With revPBE, we obtain for TiSi₂O₆ (space group C2, no. 5) a calculated min. direct gap of 4.252 eV.

Calculations on 19H-SiC (space group P3m1, no. 156) (+1% biaxial strain in (101̄0), no Poisson relaxation) with HSE06@PBE yield a calculated min. direct gap of 4.130 eV. Experimentally, unstrained SiC (3C, F-43m) has a smallest direct gap of 6.0 eV (298 K).

Calculations on rhombohedral MoS₂ (shear strain of +2.25% between the [0001] and [112̄0] directions) with HSE06@PBE yield a calculated min. direct gap of 2.268 eV.

Calculations on Sn₄SSe₇ (space group Pm, no. 6) with HSE06@PBE yield a calculated min. direct gap of 1.361 eV.

Calculations on Y2ScGaN4 (space group P2/m) with PBEsol yield a calculated min. direct gap of 0.417 eV.

With HSE06@PBE, we obtain for a sheet of Mo2S3Se (-1.5% uniaxial strain along a shortest lattice vector) a calculated min. direct gap of 2.212 eV.

With HSE06@PBE, we obtain for TlGaSe₂ (space group I222, no. 23) (uniaxial [010] strain of +3%, laterally clamped) a calculated min. direct gap of 1.149 eV.

With GW (G₀W₀@PBE), we obtain for cubic SrTiO₃ (at a pressure of 4.5 GPa) a calculated min. direct gap of 3.729 eV. When SrTiO3 (Pm-3m) at ambient pressure is measured, the smallest direct gap is 3.74 eV (photoelectrolysis quantum efficiency).

Calculations on β-GaSe (+2% biaxial strain in (0001), no Poisson relaxation) with HSE06@PBE yield a calculated min. direct gap of 1.160 eV. When unstrained GaSe (P63/mmc) is measured, the smallest direct gap is 1.97 eV (powder, diffuse reflectance).

With PW91, we obtain for RbBe₂BO₃F₂ (space group R32, no. 155) ((0001) plane strained biaxially by -2.4%) a calculated min. direct gap of 6.096 eV. Experimentally, unstrained RbBe2BO3F2 (R32) has an optical gap of 8.18 eV (UV absorption edge).

With WC, we obtain for Mg₂CdZnO₄ (space group R3m, no. 160) a calculated min. direct gap of 1.507 eV.

Calculations on BiOCl (space group Pnma, no. 62) with PBE0@PBE yield a calculated min. direct gap of 5.104 eV. In experiments on BiOCl (P4/nmm), the smallest direct gap is 3.5 eV (298 K, optical absorption).

Calculations on Ge₂ZrSiO₆ (space group P4/mmm, no. 123) with LDA yield a calculated min. direct gap of 1.230 eV.

With r2SCAN0, we obtain for zincblende HfC a calculated min. direct gap of 1.843 eV.

Calculations on Ge3N4 (space group P31c) (at 16 GPa) with LDA yield a calculated min. direct gap of 3.071 eV.

With LDA (VWN), we obtain for 2H-MoTe₂ (space group P6₃/mmc, no. 194) a calculated min. direct gap of 1.021 eV. Experiment gives it a smallest direct gap of 1.03 eV (room-temperature photoluminescence).

With LDA, we obtain for InPS₂Te₂ (space group C2, no. 5) (remark: doubtful: the gap is so narrow that the bands may be crossed or inverted) a calculated min. direct gap of 0.257 eV.

Calculations on NbCoPb (space group F-43m) (+1.5% biaxial strain in the (110) plane) with GW (G₀W₀@PBE) yield a calculated min. direct gap of 1.539 eV.

Calculations on HfZrS₂Se₂ (space group Cm, no. 8) (+2.25% [001] uniaxial strain) with LDA yield a calculated min. direct gap of 0.350 eV.

Calculations on 1T-SnS₂ ((0001) plane strained biaxially by -1.6%) with HSE06@PBE yield a calculated min. direct gap of 2.708 eV. When unstrained SnS2 (CdI2 type, P-3m1) is measured, the smallest direct gap is 2.88 eV (single crystal, forbidden direct transitions, optical absorption).

With PBE, we obtain for SrMgHfTiO6 (space group Pmmm) a calculated min. direct gap of 2.098 eV.

With GFN1-xTB (tight binding), we obtain for GeSi5N8 (space group Pm) (-2.25% biaxial strain in the (100) plane, other dimensions held) a calculated min. direct gap of 4.619 eV.

Calculations on alpha-quartz BeF2 (space group P3121) with HSE06@PBE yield a calculated min. direct gap of 10.67 eV.

With HSE06@PBE, we obtain for Ga₂AlN₃ (space group Imm2, no. 44) (uniaxial [010] strain of +2%, laterally clamped) a calculated min. direct gap of 3.582 eV. As measured, Ga2AlN3 (alloy, P63mc) has a band gap of 4.09 eV (film, photoluminescence peak).

With PBEsol, we obtain for cubic CeO₂ a calculated min. direct gap of 2.052 eV. In experiments on it, the smallest direct gap is 3.27 eV (cubic fluorite, powder, UV-vis absorption).

Calculations on HfTiO₄ (space group P2₁/c, no. 14) (+1% [100] uniaxial strain) with PBEsol yield a calculated min. direct gap of 2.194 eV.

Calculations on WMoS3Te (space group P3m1) (+3% biaxial strain in the (0001) plane, other dimensions held) with PBE0@PBE yield a calculated min. direct gap of 2.008 eV.

With HSE06, we obtain for a nanosheet of CuInP₂Se₆ (+2% uniaxial strain along the shortest lattice vector) a calculated min. direct gap of 1.548 eV.

Calculations on Ge₄SSe₃ (space group Pm, no. 6) with GLLB-SC yield a calculated min. direct gap of 1.643 eV.

Calculations on Al₂Ge₄O₁₁ (space group P1̄, no. 2) (-0.5% [010] uniaxial strain) with HSE06@PBE yield a calculated min. direct gap of 4.203 eV.

With LDA, we obtain for In2GaP3 (space group I-4m2) (on the lattice of In2GaAs3) a calculated min. direct gap of 0.194 eV.

With HSE06@PBE, we obtain for InGa₂AlS₆ (space group Cm, no. 8) a calculated min. direct gap of 1.922 eV.